Calculated properties

With r2SCAN, we obtain for the (10-11) surface of YHf2N3 in P-3m1 a work function of 2.5 eV. Calculations on orthorhombic PtTc3Ti4(001) surface in Pmmm with r2SCAN yield a surface energy of 2.5 J/m². Calculations on orthorhombic RuZnO4(110) surface in Cmmm with r2SCAN yield a work function of 6.2 eV. Calculations on RhGeO2 in R-3m with r2SCAN yield a density of 6.80 g/cm³, a cohesive energy of 4.49 eV/atom and a states at Fermi level of 0.127 per eV per atom. With HSE06, we obtain for cubic ordered Hg0.125Cd0.875Te in F-43m a theoretical band gap of 1.3 eV. Calculations on rhombohedral Nb2TiC2 in R-3m with r2SCAN yield a shear modulus of 141 GPa and a Young's modulus of 352 GPa. With r2SCAN, we obtain for orthorhombic potassium gallium hydride in Pnma a volume of 15 Å³ per atom. As measured, KGaH4 (Pnma) has a volume of 15.26 Å³/atom (diffraction). With r2SCAN, we obtain for cubic Ru2TaTi(211) surface in Fm-3m a surface energy of 2.6 J/m². Calculations on monoclinic NbTi2C in C2/m with r2SCAN yield a bulk modulus of 158 GPa. With r²SCAN+U+rVV10, we obtain for Cr6O11 in P-1 a formation energy of -2.2 eV per atom. With HSE06, we obtain for orthorhombic MnBiCa2O6 in Cmc21 a volume of 15 Å³ per atom. Calculations on Bi2O3 in P-3m1 with r2SCAN yield a bulk modulus of 128 GPa. As measured, Bi2O3 (alpha, monoclinic, P21/c) has a bulk modulus of 85.4 GPa (powder, 300 K, high-pressure synchrotron XRD). Calculations on LaBi2O4Cl in P21/c with r2SCAN yield a bulk modulus of 61 GPa. Calculations on orthorhombic CoW2B2(011) surface in Immm (spin-unpolarized) with r2SCAN yield a surface energy of 4.0 J/m². With AFQMC on the volume (with the RPA's size correction), we obtain for cubic sodium thiophosphate in I-43m a bulk modulus by AFQMC of 29.6 GPa, a volume by AFQMC of 20.94 Å³ per atom and a correction by AFQMC to the volume of 1.2 %. When Na3PS4 (P-421c) is measured, the volume is 21.44 Å³/atom (300 K, diffraction). Calculations on LiSnS2 in R-3m with r²SCAN+rVV10 yield a density of 4.12 g/cm³, an energy above competing phases of 86 meV/atom, a cohesive energy of 3.66 eV/atom and a states at Fermi level of 0.34 per eV per atom. Calculations on Cs2S3 in Cmc21 with r2SCAN yield a magnetic moment of 0.0 μB per atom. Calculations on tetragonal Zn3PdSc4 in P4/mmm with the RPA on formation and cohesion (on r²SCAN's orbitals) yield a cohesive energy by the RPA of 3.34 eV per atom and a formation energy by the RPA of -0.51 eV per atom. With r2SCAN, we obtain for orthorhombic Al3ZnIr4(010) surface in Pmmm a surface energy of 2.3 J/m². With r2SCAN, we obtain for monoclinic Zn3LiCsO4 in Cm a shear modulus of 45 GPa and a Young's modulus of 116 GPa. Calculations on hexagonal GaVTiC in P63mc with r2SCAN yield a shear modulus of 121 GPa and a Young's modulus of 293.7 GPa. Calculations on tetragonal HgCs2SiTe4 in I-42m with HSE06 yield a theoretical band gap of 1.6 eV. With HSE06, we obtain for trigonal AlZnSbTe in P3m1 a theoretical band gap of 1.5 eV. With r2SCAN, we obtain for cubic NiMgSc4 in F-43m a volume of 22 Å³ per atom. With r2SCAN, we obtain for tetragonal dysprosium niobate in I41/a (remark: 4f moments left out) a magnetic moment of 0.0 μB per atom. With r²SCAN+rVV10, we obtain for orthorhombic PdCs2As2 in Cmcm a formation energy of -0.4 eV per atom. Calculations on hexagonal Ca3SbBO3(11-24) surface in P63/mmc with r2SCAN yield a surface energy of 0.9 J/m². With r²SCAN+rVV10, we obtain for orthorhombic Sb6O13 in Imm2 a magnetic moment of 0.0 μB per atom. Calculations on monoclinic HgGeS in P21/m with r²SCAN+rVV10 yield a density of 6.96 g/cm³, an energy above competing phases of 79 meV/atom and a cohesive energy of 2.73 eV/atom. Calculations on orthorhombic CoNb2B2 in Immm with r2SCAN yield a theoretical band gap of 0.0 eV. With PBEsol+DMFT at 600 K, paramagnetic, we obtain for Ni3(AsO4)2 in Cmce a largest instantaneous local moment along one axis by DMFT of 1.91 μB, a paramagnet's largest lasting local moment along one axis by DMFT of 1.88 μB and a gap of the paramagnet by DMFT of 4.1 eV. Calculations on MnFeAl4 in P4/mmm with r2SCAN yield a largest atomic moment of 2.89 μB, a magnetisation of 0.00 T, a size of the spin polarisation at Fermi level of 0.00 % and a lead of parallel spins over the best other order of -14 meV per magnetic atom.